{"compound": "(100)-oriented LaPd2Sb2 surface", "space_group": "P4/nmm, no. 129", "system": "7.0-Å-thick slab", "method": "PET-OMat-S (machine-learned potential)", "surface energy σ [J m-2]": 0.72}
{"compound": "(001)-oriented rock-salt rubidium chloride surface", "system": "6.7-Å-thick slab", "observed": "RbCl (Fm-3m): electron affinity 0.5 eV (film, photoelectric yield with synchrotron radiation)", "method": "HSE06@PBE", "CBM depth below vacuum [eV]": 1.05}
{"compound": "Sn2H", "system": "2D form", "method": "PBE+D3(BJ)", "theoretical bandgap energy [eV]": 0.28}
{"compound": "Y3Au2", "system": "(100)-cut slab, ca. 8 Å thick, outermost gold exchanged for copper", "method": "DFT-PBEsol", "WF [eV]": 3.35}